DFT results

| Formula | Symmetry | System | experimental value | Theory | Remark | Result |
|---|---|---|---|---|---|---|
| NbAuAl2 | #123 | - | - | HSE06 hybrid DFT | - | Debye temperature derived from elastic moduli 385.4 K |
| BaCuAgO2 | #15 | - | - | r2SCAN meta-GGA | - | ΔEf -1.40 eV/atom |
| BaTa2O6 | #162 | - | - | DFT (PBEsol) | - | ΔEf -3.06 eV/atom |
| YGaAl2N4 | #8 | - | - | r2SCAN meta-GGA | - | ΔEf -1.26 eV/atom |
| ScTiCuGa | #99 | - | - | MACE-MPA-0 (machine-learned potential) | doubtful: it relaxed to a cell whose proportions differ from the given one's by over 8%; without LO-TO splitting | highest optical phonon frequency at Γ 213 cm⁻¹ |
| RhPdCuAl | F-43m | at 6 GPa | - | SOGGA | - | mean atomic volume 12.6 A^3/atom |
| Ga5P2As2Sb | Imm2 | - | - | DFT (PBEsol) | - | computed min. direct gap 0.431 eV |
| La2Ir2Ni | #12 | - | - | HSE03 | - | computed band gap Eg 0.00 eV |
| MgBiSbF12 | P1 | - | - | HSE06+D3(BJ) | - | G_Hill 15.58 GPa; Young's modulus (Voigt–Reuss–Hill average) 36.80 GPa; largest normal-mode wavenumber at the simulation cell's Brillouin-zone center 709.4 cm⁻¹; ΔE_mix vs. P-1 MgBi2F12 and P-1 MgSb2F12 0.285 meV/atom; Poisson's ratio νH in the Hill approximation 0.181 |
| La6Al3GaGe2 | C2 | - | - | r2SCAN meta-GGA | - | ΔEf -0.68 eV/atom |
| Al2PSb | #26 | - | - | DD-RSH-CAM | - | computed band gap Eg 1.49 eV |
| GaAl4AsSb4 | #160 | - | - | PET-MAD-S 1.6 (machine-learned potential) | without LO-TO splitting | highest optical phonon frequency at Γ 358 cm⁻¹ |
| K2Sn2PSb | #156 | - | - | MACE-MPA-0 (machine-learned potential) | - | mean atomic volume 32.9 A^3/atom |
| AgCuIn2Bi2 | #22 | - | - | r²SCAN+SOC | - | computed band gap Eg 0.00 eV |
| Mo4Al3Pt | #42 | - | - | DFT (PBEsol) | - | near-Fermi-level density of states (DOS, window half-width ≈ 0.2 eV) 0.565 states/eV per atom |
| ScSn3C3N | #6 | - | - | HSE06 hybrid DFT | - | mean atomic volume 15.6 A^3/atom |
| Hf3WCN3 | Amm2 | - | - | vdW-DF3-opt1 | - | near-Fermi-level density of states (DOS, window half-width ≈ 0.2 eV) 0.316 states/eV per atom |
| MoVTe4 | #187 | uniaxial [1-100] strain of -4.5%, laterally clamped | - | B3LYP | - | computed band gap Eg 1.13 eV |
| Y3PdAg2 | #164 | - | - | OFR2 | - | mean atomic volume 22.3 A^3/atom |
| Ag4SiGeS6 | Cm | - | - | MACE-MPA-0 (machine-learned potential) | without LO-TO splitting | highest optical phonon frequency at Γ 522 cm⁻¹ |
| TaWSiC3 | #156 | - | - | PET-OMat-S (machine-learned potential) | - | min. optical phonon freq. at Γ (imag. as negative) 56.32 cm⁻¹ |
| Fe2CoGe | F-43m | - | saturation moment per atom = 1.25 μB (polycrystal, 5 K, SQUID magnetometry at 5 T) | AM05 | - | magnetic moment per atom 1.24 μ_B/atom |
| CaPbMo2O8 | #82 | - | - | G0W0+BSE | - | EB of the lowest-lying direct exciton 0.835 eV; spectral position of the lowest-energy bright exciton 4.273 eV; 589 nm refractive index with excitonic contributions included 2.218 |
| SiSn | #186 | - | - | HSE06 hybrid DFT | - | computed band gap Eg 0.95 eV |